{"compound": "trigonal AlKSiO4", "space_group": "P31c", "system": "biaxially strained by -1% in the (0001) plane", "lab value": "unstrained AlKSiO4 (P31c): volume = 14.32 Å³/atom (diffraction)", "method": "PET-OMat-S (machine-learned potential)", "mean atomic volume [Å³/atom]": 15}